DFT results

formula; space group; case; theory; mean atomic volume [Å³/atom]; observed
IrO2; P42/mnm; at 2 GPa; PET-MAD-S 1.6 (machine-learned potential); 11; IrO2 (P42/mnm) at ambient pressure: volume = 10.68 Å³/atom (diffraction)
HfTiZr2S8; C222; -; MACE-MPA-0 (machine-learned potential); 23; -
rhombohedral ScGa₂AlS₆; R3, #146; -; LDA; 18; -
Pb4Zr2Sb2O13; Imm2; -; PET-MAD-S 1.6 (machine-learned potential); 15; -
trigonal InGa₃Al₂Sb₆; P3m1, #156; -; PBEsol; 30; -
NbPF; P-6m2; -; PBE+D3(BJ); 15; -
K4AgAuSbAs; Cm; -; SevenNet-0 (machine-learned potential); 33; -
Cu3F2Br4; I4/mmm; -; PET-MAD-S 1.6 (machine-learned potential); 22; -